Calculated properties

Crystal  Symmetry  Case  Functional  Remark  Result  experimental value
orthorhombic cesium sulphate  -  -  PBE+D3  without LO-TO splitting  highest zone-center phonon 1090 cm-1  -
GdPd3  Pm-3m  -  r2SCAN+D4  -  lattice constant a 4.102 Å  a = 4.092 Å (cubic AuCu3 type, 300 K, powder X-ray diffraction)
cryolite (sodium aluminum hexafluoride)  -  -  DFT-PBE  -  volume 12.3 Å³/atom  volume = 11.79 Å³/atom (295 K, diffraction)
GaZr2  I4/mcm  -  DFT (LDA)  -  volume 19.2 Å³/atom  volume = 20.39 Å³/atom (diffraction)
SbAs  R3m  -  RPBE  -  volume 28.4 Å³/atom  SbAs (R-3m): volume = 25.35 Å³/atom (diffraction)
wurtzite cadmium monosulfide  P63mc  -  r2SCAN0  -  calculated band gap 3.14 eV  band gap = 2.4 eV (bulk)
wolframite-type MgWO4  P2/c  on the r2SCAN structure  PBE0  -  calculated band gap 5.64 eV  optical gap = 4.17 eV (at an unstated temperature, by ultraviolet–visible spectroscopy, on a sample made by solid-state reaction)
iron(III) oxychloride (FeOCl)  Pmmn  -  DFT (r2SCAN)  -  cohesive energy 4.35 eV per atom  -